Simulation summary

Li16Nb2ON8 [No. 148]
functional: r²SCAN
stiffness matrix element C11: 174 GPa
stiffness matrix element C12: 36.2 GPa
stiffness matrix element C13: 54.5 GPa
stiffness matrix element C33: 142 GPa
stiffness matrix element C44: 85.2 GPa
stiffness matrix element C14: 0.1 GPa

TlBF4 [Pnma]
functional: r²SCAN
stiffness matrix element C11: 32.5 GPa
stiffness matrix element C12: 24.5 GPa
stiffness matrix element C13: 13.2 GPa
stiffness matrix element C22: 29.6 GPa
stiffness matrix element C23: 13.9 GPa
stiffness matrix element C33: 33.5 GPa

C6H12Cl6N8O2P6 [No. 2]
functional: r2SCAN+rVV10
stiffness matrix element C45: 2.7 GPa
stiffness matrix element C46: 1.9 GPa
stiffness matrix element C56: 3.5 GPa

Bi4SnTe7 [P-3m1]
functional: r2SCAN+rVV10
stiffness matrix element C11: 72.0 GPa
stiffness matrix element C12: 18.9 GPa
stiffness matrix element C13: 20.3 GPa
stiffness matrix element C33: 35.5 GPa
stiffness matrix element C44: 22.8 GPa
stiffness matrix element C14: 11.7 GPa

YBiWO6 [No. 163]
functional: r²SCAN
stiffness matrix element C11: 271 GPa
stiffness matrix element C12: 135 GPa
stiffness matrix element C13: 91.8 GPa
stiffness matrix element C33: 130 GPa
stiffness matrix element C44: 70.3 GPa
stiffness matrix element C15: 12.8 GPa

La4PtSe2S [No. 10]
functional: r2SCAN+rVV10
stiffness matrix element C44: 42.5 GPa
stiffness matrix element C55: 39.8 GPa
stiffness matrix element C66: 31.2 GPa
stiffness matrix element C15: -7.7 GPa
stiffness matrix element C25: 17.2 GPa
stiffness matrix element C35: 4.3 GPa

zinc nitrate (Zn(NO3)2) [No. 146]
functional: r2SCAN+rVV10
stiffness matrix element C11: 123 GPa
stiffness matrix element C12: 40.4 GPa
stiffness matrix element C13: 6.6 GPa
stiffness matrix element C33: 53.8 GPa
stiffness matrix element C44: 6.9 GPa
stiffness matrix element C14: 0.2 GPa

ordered Sr2PBr0.5Cl0.5 [No. 10]
functional: r2SCAN+rVV10
stiffness matrix element C44: 22.2 GPa
stiffness matrix element C55: 22.1 GPa
stiffness matrix element C66: 26.2 GPa
stiffness matrix element C15: -3.0 GPa
stiffness matrix element C25: 2.9 GPa
stiffness matrix element C35: 0.1 GPa

LaRhSn2 [No. 63]
functional: r²SCAN
stiffness matrix element C44: 39.1 GPa
stiffness matrix element C55: 38.9 GPa
stiffness matrix element C66: 12.8 GPa

MgTi5S10 [No. 2]
functional: r²SCAN
stiffness matrix element C11: 147 GPa
stiffness matrix element C12: 22.4 GPa
stiffness matrix element C13: 31.4 GPa
stiffness matrix element C22: 65.1 GPa
stiffness matrix element C23: 36.2 GPa
stiffness matrix element C33: 110 GPa

La2InSn [No. 38]
functional: r²SCAN
stiffness matrix element C11: 96.8 GPa
stiffness matrix element C12: 38.9 GPa
stiffness matrix element C13: 28.7 GPa
stiffness matrix element C22: 83.0 GPa
stiffness matrix element C23: 35.1 GPa
stiffness matrix element C33: 105 GPa

CsY5S8 [No. 12]
functional: r2SCAN+rVV10
stiffness matrix element C46: 6.5 GPa

cubic boron arsenide [No. 216]
functional: r²SCAN
stiffness matrix element C11: 289 GPa
stiffness matrix element C12: 66.6 GPa
stiffness matrix element C44: 157 GPa
experiment: C11 = 291 GPa (single crystal, 295 K, picosecond interferometry), C12 = 79.5 GPa (zinc blende, single crystal, from C11 and literature bulk modulus), C44 = 173 GPa (single crystal, 295 K, picosecond interferometry)

SrPd2Ga [R-3m]
functional: r²SCAN
stiffness matrix element C11: 144 GPa
stiffness matrix element C12: 59.5 GPa
stiffness matrix element C13: 60.9 GPa
stiffness matrix element C33: 168 GPa
stiffness matrix element C44: 30.6 GPa
stiffness matrix element C14: 1.6 GPa

CH3EuO7S [No. 78]
functional: r2SCAN+rVV10
stiffness matrix element C11: 118 GPa
stiffness matrix element C12: 34.3 GPa
stiffness matrix element C13: 41.2 GPa
stiffness matrix element C33: 89.6 GPa
stiffness matrix element C44: 34.2 GPa
stiffness matrix element C66: 19.4 GPa

Mg2ZrRh4Ge [P4/mmm]
functional: r²SCAN
stiffness matrix element C11: 261 GPa
stiffness matrix element C12: 108 GPa
stiffness matrix element C13: 145 GPa
stiffness matrix element C33: 220 GPa
stiffness matrix element C44: 74.8 GPa
stiffness matrix element C66: 94.5 GPa